KBe2BO3F2 (R32), +0.8% uniaxial strain along [11-20] by mBJ => computed smallest direct gap 10.11 eV; vs observed: unstrained KBe2BO3F2 (R32): optical gap 8.45 eV (UV absorption edge)
Sn2CGe (R3m, rhombohedral), +2% uniaxial strain along [1-100], other dimensions held by DFT (LDA) => density of states within about 0.2 eV of the Fermi level 0.165 states/eV per atom, mean Fermi velocity 4.276 10⁵ m/s, energy relative to the unstrained cell 3.122 meV/atom, uniaxial stress, positive in tension 2.276 GPa
Si5Ge2Sn3 (Cm, monoclinic), +3% biaxial strain in the (001) plane by DFT (LDA) => volume 24.3 Å³/atom
Co6Nb7 mu phase, -1.5% biaxial strain in the (0001) plane by DFT-PBE => computed band gap 0.00 eV
ZnNiMg (Imma, orthorhombic), at 3 GPa by DFT (LDA) => volume 13.3 Å³/atom
1T-HfSe2, -0.5% uniaxial strain along [11-20] by rev-vdW-DF2 (remark: without LO-TO splitting) => top optical phonon 225 cm-1
Zn7Se2Te5 (R3m, rhombohedral), -2.4% biaxial strain in the (0001) plane by Stillinger-Weber (force field) => volume 26.0 Å³/atom
sphalerite (ZnS), -0.5% biaxial strain in the (111) plane by DFT-PBEsol => volume 19.1 Å³/atom; vs observed: unstrained ZnS (F-43m): volume 19.78 Å³/atom (diffraction)
GeInSbSe4 (I-4m2, tetragonal) by DFT-PBE => energy of formation -0.22 eV/atom
BiAgO2 (R-3m, rhombohedral), +1.5% biaxial strain in the (0001) plane by DFT-PBE => volume 19.3 Å³/atom
GaInP2 (P3m1, trigonal) by DFT-PBEsol => elastic Debye temperature 346.0 K
wolframite-type ScTaO4 (P2/c), -1.5% uniaxial strain along [001] by DFT-PBE => computed band gap 4.08 eV